First-principles data

r2SCAN+D3(BJ) run on CaAl2SnO6 in P-3m1 finished: mean atomic volume = 11 A^3/atom
DFT (PBEsol) run on Fe5Si in P-62m, -0.5% biaxial strain in the (0001) plane finished: mean atomic volume = 10 A^3/atom
AM05 run on Zn2Au2La in I4/mmm finished: mean atomic volume = 20 A^3/atom
DFT (r2SCAN) run on PbCu2BeTe4 in I-4 finished: mean atomic volume = 28 A^3/atom
rVV10 run on C7H10O5 in P21, under 1.5 GPa finished: mean atomic volume = 8 A^3/atom [observed: C7H10O5 (P21) at ambient pressure: volume = 8.64 Å³/atom (293 K, diffraction)]
DFT (r2SCAN) run on CdBe2Se3 in Cc finished: mean atomic volume = 20 A^3/atom
DFT (PBEsol) run on Ca2BiInS5 in Cmc21, at 2 GPa finished: mean atomic volume = 22 A^3/atom
PET-OMat-S (machine-learned potential) run on InRu4Mg5 in P4/mmm finished: mean atomic volume = 17 A^3/atom
MACE-MPA-0 (machine-learned potential) run on Pt2Co5Ir in Amm2 finished: mean atomic volume = 13 A^3/atom
PET-OMAD-S (machine-learned potential) run on Ti5Ta4 in I4/mmm finished: mean atomic volume = 17 A^3/atom
PET-OMAD-S (machine-learned potential) run on Hg3CdSTe3 in Pmm2 finished: mean atomic volume = 32 A^3/atom
hybrid DFT (HSE06) run on TlCs2Br3 in Immm finished: mean atomic volume = 46 A^3/atom